First-principles data

We ran DFT-r2SCAN on CaSO4·2H2O (C2/c) and found that its volume is 10.2 Å³/atom. In experiments on it, the volume is 10.32 Å³/atom (320 K, diffraction). We ran r2SCAN, from the Fermi surface on antiperovskite La3AlN (Pm-3m) and found that its mean plasma frequency is 3.29 eV. When Mo3P2S2 (R3m) is calculated with DFT-r2SCAN, the phonon-limited resistivity at 300 K along the best direction in r2SCAN is 20.40 μΩ cm, the ratio of the highest to the lowest resistivity by direction in r2SCAN is 227.15, the phonon-limited resistivity at 77 K by Ziman's formula in r2SCAN is 2.73 μΩ cm, the rise of the phonon-limited resistivity with temperature at 300 K in r2SCAN is 0.41 % per K, the Drude lifetime of the electrons at 300 K is 18.4 fs and the plasma energy in r2SCAN is 2.95 eV. When Be12Hf (I4/mmm) is calculated with DFT-r2SCAN, the energy of formation is -0.17 eV/atom. We ran DFT-PBE on H4Lu2NSc2 (P-3m1) and found that its net moment is 0.00 μB/atom. When CuGeNiSr (R3m) is calculated with DFT-PBEsol, the net moment is 0.00 μB/atom. We ran r2SCAN+rVV10, averaged at 300 K on Zn2P2Se6 (P-31c) and found that its mean hole mass is 0.70 mₑ. When Al2LiPt (Fm-3m) is calculated with DFT-r2SCAN, the net moment is 0.00 μB/atom. When Be2SbN3 (Cmc21) is calculated with DFT-HSE06, the calculated band gap is 3.27 eV. When KLaO2 (R-3m) is calculated with r2SCAN, quasi-harmonic to first order, the mean linear thermal expansion at 300 K by r2SCAN is 14.9 10⁻⁶/K, the mean linear thermal expansion from 300 to 1000 K by r2SCAN is 15.8 10⁻⁶/K and the mean Grüneisen parameter at 300 K by r2SCAN is 1.48. We ran r2SCAN+rVV10 on CoISe (Pmmn) and found that its density is 6.12 g/cm³, its energy above competing phases is 62 meV/atom, its cohesive energy is 3.29 eV/atom and its states at Fermi level is 0.27 per eV per atom. We ran HSE06+D3 on ZrSnSe3 (R3m) and found that its volume is 24.8 Å³/atom. When B6Ba2Ni9 (R-3c) is calculated with DFT-r2SCAN, the volume is 12.1 Å³/atom. As measured, it has a volume of 12.41 Å³/atom (diffraction). When BaClNSr (R3m) is calculated with DFT-HSE06, the calculated band gap is 2.46 eV. When I2NbTaTe2 (Cm) (gap: own, wavelength: 1385, thickness: 500) is calculated with r2SCAN+rVV10, the calculated height of the onset of absorption above the band gap is 0.05 eV, the refractive index at 1385 nm is 2.89 and the birefringence at 1385 nm is 0.427. When N4WZn3 (P-43m) is calculated with DFT-r2SCAN, the energy of formation is -0.39 eV/atom. When BiF5Rb2 (P4/mmm) is calculated with DFT-r2SCAN, the volume is 24.2 Å³/atom. When orthorhombic silicon(IV) sulfide is calculated with r2SCAN+rVV10, the net moment is 0.00 μB/atom. We ran at 0 K, r2SCAN+rVV10 on lithium aluminum chloride (Pc) and found that its largest clamped Pockels coefficient r is 0.43 pm/V, its clamped n³r in the best direction is 1.7 pm/V and its largest clamped n³r over the permittivity along the field is 0.41 pm/V. When Ca2MgTe2I2 (R-3m) (temperature: 300, carriers: holes, doping: 19) is calculated with r2SCAN's bands with HSE06+D3's correction to the gap (with spin-orbit coupling), the calculated band gap with spin-orbit coupling is 2.81 eV. We ran DFT-r2SCAN on NiP3RhS (Pc) and found that its net moment is 0.00 μB/atom. We ran a calculation of effective masses (r2SCAN on HSE06's structure, without spin-orbit coupling) on ClOTl3 (P63/mmc) and found that its hole mass in the lightest direction is 0.49 mₑ, its hole mass in the heaviest direction is 1.16 mₑ, its holes' distance to the next band at their edge is 0.35 eV, its electrons' least distance to the next band, among the states near their edge is 0.33 eV, its holes' least distance to the next band, among the states near their edge is 0.25 eV and its mean mass of the heavier carrier in r2SCAN is 0.60 mₑ. We ran r2SCAN+U on CrLi2O3 (Cmc21) and found that its volume is 10.6 Å³/atom. We ran r2SCAN+rVV10, from the optical spectrum on BiNTh (P4/nmm) and found that its plasma energy of the free electrons is 6.24 eV. When half-Heusler BiPdSc (F-43m) is calculated with DFT-r2SCAN, the density is 8.84 g/cm³, the energy above competing phases is -150 meV/atom and the cohesive energy is 4.38 eV/atom. When sodium hexahydroxostannate(IV) (R-3) is calculated with r2SCAN+rVV10, the net moment is 0.00 μB/atom. When La2CeO5 (Imm2) (no spin) is calculated with DFT-r2SCAN, the calculated least direct gap is 2.27 eV. We ran DFT-PBEsol on CaYIr4 (F-43m) and found that its logarithmic mean energy of the phonons that couple is 10.5 meV, its London penetration depth without defects is 86 nm, its coherence length without defects is 14 nm, its spread of the superconducting gap over the Fermi surface is 27 % and its product of λ and the phonons' mean square energy is 170 meV². When chalcopyrite ZnSiAs2 (I-42d) is calculated with r2SCAN+rVV10, the density is 4.75 g/cm³, the energy above competing phases is -111 meV/atom and the cohesive energy is 3.42 eV/atom. Experimentally, ZnSiAs2 (I-42d) has a density of 4.7 g/cm³ (chalcopyrite). When Bi2NiSe (R-3m) is calculated with a learned potential, Reuss's bound at 300 K, on a structure that the potential relaxed and DFT didn't, the Reuss bulk modulus at 300 K by a learned potential is 54 GPa. When strontium tellurite (P21/m) is calculated with DFT-r2SCAN, the density is 5.28 g/cm³, the energy above competing phases is 32 meV/atom and the cohesive energy is 4.59 eV/atom. When SrTeO3 (phase not stated) is measured, the density is 4.82 g/cm³. When BrO5ScZr2 (Pmmn) (treated as non-magnetic) is calculated with r2SCAN+D4, the density is 5.34 g/cm³.